According to DFT-r2SCAN, CaIn2O4 (Pnma) (at 300 K) has a phonon frequency below which 50% of the heat is carried of 70 cm⁻¹ and a phonon frequency below which 90% of the heat is carried of 215 cm⁻¹. At the r2SCAN+rVV10 level, Rb3Rh2Br9 (P63/mmc, no. 194) (at a temperature of 300 K) shows a median phonon mean free path for heat conduction of 6.6 nm, a median group velocity of heat-carrying phonons of 1.3 km/s and a median lifetime of heat-carrying phonons of 4.6 ps. At the r2SCAN+rVV10 level, Ca3BiAs (Pmmn, no. 59) (at a temperature of 300 K) shows a frequency at which the normalised accumulated lattice thermal conductivity for 100 nm crystallites reaches 50% of 78 cm⁻¹ and a frequency at which the normalised accumulated lattice thermal conductivity for 100 nm crystallites reaches 90% of 184 cm⁻¹. At the DFT-r2SCAN level, stannite Cu2HgGeS4 (at a temperature of 300 K) shows a lattice thermal conductivity (kL) of 1.7 W/m·K, a κL (isotopically pure) of 1.7 W/m·K, a lattice contribution to the thermal conductivity with 100 nm grains of 1.1 W/m·K, a phonon thermal diffusivity Dph of 0.88 mm²/s, an isochoric heat capacity per unit volume of 1.90 MJ/(m³ K) and an anharmonic phonon line width in % of frequency (heat-capacity-weighted average) of 3.6. According to r2SCAN+SOC, CaAg2S2 (P-3m1, no. 164) has an undoped electrical conductivity over relaxation time along the a axis at 900 K of 0.0037 ×10¹⁸ per Ω m s and an undoped electrical conductivity over relaxation time along the c axis at 900 K of 0.0051 ×10¹⁸ per Ω m s. According to r2SCAN+SOC, n-type carriers in y-Y2Si2O7 has a S at carrier concentration 1e+18 cm⁻³ and T = 600 K of -534 μV/K, a S at carrier concentration 1e+19 cm⁻³ and T = 600 K of -338 μV/K, a S at carrier concentration 1e+20 cm⁻³ and T = 600 K of -157 μV/K and a S at carrier concentration 1e+21 cm⁻³ and T = 600 K of -54 μV/K. According to DFT-r2SCAN, LaYO2(O2) (Cm, no. 8) (remark: signs depend on the cell's orientation) has a nonlinear optical coefficient d31 of -3.13 pm/V, a nonlinear optical coefficient d11 of 2.83 pm/V, a nonlinear optical coefficient d13 of 2.69 pm/V, a nonlinear optical coefficient d33 of -2.65 pm/V, a nonlinear optical coefficient d32 of 0.79 pm/V and a nonlinear optical coefficient d12 of 0.40 pm/V. At the DFT-r2SCAN level, Ga2(HPO3)3 (P63/m, no. 176) (at a temperature of 600 K) shows a lattice thermal conductivity (kL) of 1.6 W/m·K, a κL (isotopically pure) of 1.6 W/m·K, a lattice contribution to the thermal conductivity with 100 nm grains of 1.4 W/m·K, a phonon thermal diffusivity Dph of 0.57 mm²/s, an isochoric heat capacity per unit volume of 2.82 MJ/(m³ K) and an anharmonic phonon line width in % of frequency (heat-capacity-weighted average) of 5.8. According to DFT-r2SCAN, Mn3Pd5 (Cmmm, no. 65) has a Δa/a (%) per 1% ΔV/V of 0.24, an axial strain εb (%) at a volume strain of 1% of 0.37 and a per cent change in c-axis length for a unit-cell volume change of 1 per cent of 0.39. According to HSE06+SOC, n-type carriers in BaO2 (C2/c, no. 15) has a peak thermoelectric power factor per relaxation time at 300 K of 9.5 ×10¹⁰ W/(m K² s), a peak thermoelectric power factor per relaxation time at 600 K of 29 ×10¹⁰ W/(m K² s) and a peak thermoelectric power factor per relaxation time at 900 K of 58 ×10¹⁰ W/(m K² s). At the r2SCAN+rVV10 level, wurtzite AlSb (remark: without LO-TO splitting) shows a highest optical phonon frequency at Γ of 328 cm⁻¹. Experimentally, AlSb (F-43m) has a highest zone-centre phonon of 319 cm⁻¹ (infrared reststrahlen reflectivity). According to r2SCAN+U and HSE06, Cs2MnF6 (Fm-3m, no. 225) has a wavenumber ν̃ of the most intense IR line of 614 cm⁻¹, an absolute infrared intensity of the most intense band of 1284 km/mol, an infrared intensity sum of 1590 km/mol and a highest infrared-active longitudinal optical mode frequency of 660 cm⁻¹. According to r2SCAN and r2SCAN+rVV10, HgCd3S4 (Pmn21, no. 31) has a static εr of 10.6. According to DFT-r2SCAN, Hf2TiNi2Rh2As4 (Pm, no. 6) has an average on-site force constant of Hf of 152 N/m, an average on-site force constant of Ti of 144 N/m, an average on-site force constant of Ni of 125 N/m, an average on-site force constant of Rh of 137 N/m and an average on-site force constant of As of 179 N/m. At the HSE06+SOC level, n-type carriers in Sr6CdSn(BO3)6 (R-3, no. 148) shows a S at carrier concentration 1e+18 cm⁻³ and T = 900 K of -564 μV/K, a S at carrier concentration 1e+19 cm⁻³ and T = 900 K of -366 μV/K and a S at carrier concentration 1e+20 cm⁻³ and T = 900 K of -180 μV/K. At the DFT-HSE06 level, the Au 4f7/2 core level of AuRu2O3F6 (Cm) shows a binding energy relative to the valence band maximum of 81.20 eV.